CdIn₂Se₂Te₂ in C2, uniaxial strain ε = -3% along [100] by SevenNet-l3i5 (machine-learned potential) -> cell volume per atom 33.5 Å^3/atom
chalcopyrite-type ZnSnSb₂ by r²SCAN -> cell volume per atom 31.6 Å^3/atom
Si5CGe4 in Imm2 by DFT-LDA -> cell volume per atom 18.0 Å^3/atom
WN in P6₃mc by GGA-PBEsol -> cell volume per atom 11.6 Å^3/atom [lab value: WN (P-6m2): volume = 10.23 Å³/atom (diffraction)]
YCo₅ in P6/mmm, uniaxial strain ε = -0.75% along [0001] by SevenNet-0 (machine-learned potential) -> cell volume per atom 13.8 Å^3/atom [lab value: unstrained YCo5 (P6/mmm): volume = 14.06 Å³/atom (diffraction)]
SnSi₃ in P3m1 by GGA-PBE -> cell volume per atom 23.9 Å^3/atom
Cs₄SrNi₃F₁₂ in R-3m by PBE+U -> cell volume per atom 18.3 Å^3/atom
Fe2PtNi5 in Pmmm, -1.2% biaxial strain in the (100) plane by EAM (force field) -> cell volume per atom 11.2 Å^3/atom
NbRe in Cmmm by GGA-PBE -> cell volume per atom 16.2 Å^3/atom
BaSrTi₂O₆ in P4/mmm, uniaxial strain ε = +1% along [001] by GGA-PBE -> cell volume per atom 12.7 Å^3/atom
SrZn₂Sb₂ in P-3m1 by GGA-PBEsol -> cell volume per atom 26.2 Å^3/atom [lab value: volume = 27.06 Å³/atom (diffraction)]
MnFe₂Ni₂ in P4/mmm, uniaxial strain ε = -1.5% along [001] by MEAM (force field) -> cell volume per atom 11.6 Å^3/atom
YPt₂InP in P4/nmm, external pressure of 15 GPa by GGA-PBEsol -> cell volume per atom 17.5 Å^3/atom
Ta₃NiAl₂C in Fd-3m by GGA-PBE -> cell volume per atom 14.1 Å^3/atom
InGaPSb in R3m, +1.5% uniaxial strain along [11-20] by GGA-PBE -> cell volume per atom 28.9 Å^3/atom
CaBaSn₂O₆ in P4/mmm by rigid-ion Morse (force field) -> cell volume per atom 13.5 Å^3/atom
EuTiO₃ in I4/mcm, +1.2% equibiaxial strain in (001) by MACE-MPA-0 (machine-learned potential) -> cell volume per atom 12.4 Å^3/atom [lab value: unstrained EuTiO3 (Pm-3m): volume = 11.91 Å³/atom (diffraction)]
GeSb₂S₄ in I-4m2, external pressure of 0.5 GPa by GGA-PBE -> cell volume per atom 23.3 Å^3/atom
BaB₆ in Pm-3m, +3% equibiaxial strain in (111) by PET-OMat-S (machine-learned potential) -> cell volume per atom 11.7 Å^3/atom [lab value: unstrained BaB6 (Pm-3m): volume = 11.11 Å³/atom (diffraction)]
hexagonal ZnTe in P6₃mc, external pressure of 6 GPa by SCAN -> cell volume per atom 25.6 Å^3/atom [lab value: ZnTe (P63mc) at ambient pressure: volume = 27.59 Å³/atom (diffraction)]
Ta₆NbC₇ in Immm by r²SCAN+rVV10 -> cell volume per atom 11.1 Å^3/atom
GaB₅N₃Sb₃ in C2, external pressure of 3 GPa by PET-OMAD-S+D3(BJ) (machine-learned potential) -> cell volume per atom 15.9 Å^3/atom
TiMoN2 in P3m1 by PET-OMat-S (machine-learned potential) -> cell volume per atom 12.1 Å^3/atom
Ba₂ZrTe₄ in I4/mmm, -0.8% equibiaxial strain in (001) by GGA-PBEsol -> cell volume per atom 37.0 Å^3/atom